Simulation summary

rSCAN run on L10 MnPd (P4/mmm, No. 123) finished: total magnetic moment per atom = 0.00 μB/atom
HSE06@PBE run on barium zirconium tin oxide (Ba₃ZrSn₂O₉) (P4/mmm, No. 123) finished: theoretical Eg = 3.11 eV
PET-MAD-S 1.6 (machine-learned potential) run on ZnSiPBi (R3m) finished: mean atomic volume = 24.5 Å3/atom
r2SCAN run on strontium aluminum tantalate (P4/mmm, No. 123) finished: heat of formation = -3.35 eV/atom
PBEsol run on Pb2HfSnO6 (I4/m) finished: calculated density = 9.901 g cm⁻³, mean distance to the closest neighbouring atom = 2.176 Å, a = 5.729 Å, unit-cell parameter c = 8.255 Å, average of the 6 shortest interatomic distances from the Sn site = 2.063 Å
PBEsol run on tungsten manganese silicide (W₂MnSi) (Fm3̄m, No. 225) (remark: not the ground state) finished: calculated density = 13.74 g cm⁻³, mean distance to the closest neighbouring atom = 2.606 Å, a = 6.018 Å, average of the 8 shortest interatomic distances from the W site = 2.606 Å
PBE run on Ti2MnCo (P4/mmm) (remark: doubtful) finished: density of states within about 0.2 eV of the Fermi energy = 0.469 states/eV per atom, spin polarization P close to the Fermi level = 12.36 %
PBE0@PBE run on ZnPbO2 (P4mm) finished: theoretical Eg (direct) = 2.627 eV
LDA run on In2Ga2SeTe3 (Fmm2) finished: a = 6.494 Å, unit-cell edge length b = 11.36 Å, unit-cell parameter c = 11.48 Å, calculated density = 6.517 g cm⁻³, mean distance to the closest neighbouring atom = 2.711 Å, distance from gallium to the closest atom in its first coordination shell = 2.434 Å
optB88-vdW run on hafnium zirconium titanium telluride (HfZrTiTe₆) (P3m1, No. 156), +1.5% biaxial (0001) strain at constant perpendicular cell length finished: theoretical Eg = 0.00 eV
PBEsol run on face-centered cubic copper finished: density of states within about 0.2 eV of the Fermi energy = 0.297 states/eV per atom, Fermi-surface average of vF = 10.96 10⁵ m/s, isotropic shear modulus μ (Hill approximation) = 58.57 GPa, E_VRH = 157.0 GPa, elastic modulus C11 = 203.8 GPa, elastic modulus C12 = 144.0 GPa; vs measured: shear modulus 46 GPa (298 K, annealed), Young's modulus 120 GPa (fcc), C11 168.4 GPa (single crystal, 300 K), C12 121 GPa (fcc, single crystal, 298 K)
GFN1-xTB (tight binding) run on GeSi₈C₃ (Cm, No. 8) finished: density of states within about 0.4 eV of the Fermi energy = 0.162 states/eV per atom
PBEsol run on Bi (P4/nmm) (remark: doubtful) finished: Fermi-surface average of vF = 13.40 10⁵ m/s
PBE run on PtNi₃Ge₂Si₂ (Pm, No. 6), under biaxial strain of -0.5% in the (001) plane finished: a = 5.364 Å, unit-cell edge length b = 3.476 Å, unit-cell parameter c = 5.898 Å, calculated density = 8.647 g cm⁻³, mean distance to the closest neighbouring atom = 2.352 Å, distance from silicon to the closest atom in its first coordination shell = 2.258 Å
PBE run on CdHgTe2 (P3m1), P3m1 order with 12% unlike pairs finished: energy per atom referenced to the P3m1-ordered phase with 38% unlike pairs = -1.436 meV/atom
r2SCAN run on ScIn2AlN4 (Cmmm) finished: theoretical Eg (direct) = 1.538 eV